When TiPtSi in P-62m is calculated with PET-OMAD-S (machine-learned potential), the shear modulus (Hill average) is 86.06 GPa, the Young's modulus (Hill average) is 223.9 GPa, the energy relative to the Pnma structure is 50.88 meV/atom, the Poisson's ratio (Hill average) is 0.300, the longitudinal speed of sound in a polycrystal is 5.423 km/s and the transverse speed of sound in a polycrystal is 2.896 km/s.
When PrMn2Ge2 in I4/mmm is calculated with PBEsol (remark: doubtful: the run may have ended in a false, metastable or unconverged electronic or spin state), the density of states within about 0.4 eV of the Fermi level is 2.021 states/eV per atom, the spin polarisation near the Fermi level is 61.67 % and the largest spin moment on one atom is 1.923 μB. As measured, it has an ordered moment of 3.23 μB (for Mn, 10 K, neutron diffraction).
We ran HSEsol on MgO in R3m and found that its computed band gap is 5.2 eV. When MgO (Fm-3m) is measured, the band gap is 7.8 eV.
We ran HSE06 on Sc5AlN6 in Cmmm and found that its formation energy is -1.9 eV/atom.
When MgInAlSe3S in P1 is calculated with PBEsol, the bulk modulus is 32 GPa.
We ran HSE06 on Na2SrPbI6 in R3 and found that its computed band gap is 4.2 eV.
When Ta2O5 in Pmmn (+3% uniaxial strain along [010], other dimensions held) is calculated with HSE06, the computed band gap is 3.7 eV. When unstrained Ta2O5 (Amm2) is measured, the band gap is 4.0 eV (powder, diffuse reflectance).
When Cd4ZnSeTe4 in R3m is calculated with PBEsol, the elastic Debye temperature is 173.4 K.
We ran PBEsol on KMg4PAs2 in P4/mmm and found that its formation energy is -0.6 eV/atom.
We ran HSE06 on LuCoPO in P4/nmm (-1.5% biaxial strain in the (001) plane) and found that its density of states within about 0.2 eV of the Fermi level is 0.143 states/eV per atom, its spin polarisation near the Fermi level is 34.21 %, its largest spin moment on one atom is 0.714 μB, its energy relative to the unstrained cell is 4.873 meV/atom and its mean in-plane stress, positive in tension is -3.627 GPa.
When PbTe in P63/mmc (+0.8% uniaxial strain along [11-20]) is calculated with GAM (remark: without LO-TO splitting), the highest zone-center phonon frequency is 94 cm-1. Experiment gives unstrained PbTe (rock salt, Fm-3m) a highest zone-centre phonon of 18 cm⁻¹ (5 K, optical spectroscopy).
When CoZrF6 in R-3 (at 3 GPa) is calculated with r2SCAN, the net magnetic moment is 0.4 μB/atom.
When CaAuCuGe2 in I-4m2 is calculated with PBEsol (remark: without LO-TO splitting), the highest zone-center phonon frequency is 247 cm-1.
When ZnN2F2 in C2/m (at 2 GPa) is calculated with SevenNet-l3i5+D3(BJ) (machine-learned potential), the volume is 14 Å³/atom.
We ran r2SCAN on Sr4Ti3O10 in I4/mmm and found that its lattice constant a is 3.905 Å, its lattice constant c is 28.14 Å, its density is 5.062 g/cm³, its mean distance to the nearest neighbour is 2.107 Å, its shortest distance from Ti to its first shell of neighbours is 1.946 Å and its longest distance from Ti to its first shell of neighbours is 1.989 Å. In experiments on it, a = 3.9 Å (Ruddlesden-Popper n=3).
We ran r2SCAN+D3(BJ) on Ta2Pd in P4/nmm (+2.25% shear strain between [001] and [100]) and found that its computed band gap is 0.0 eV.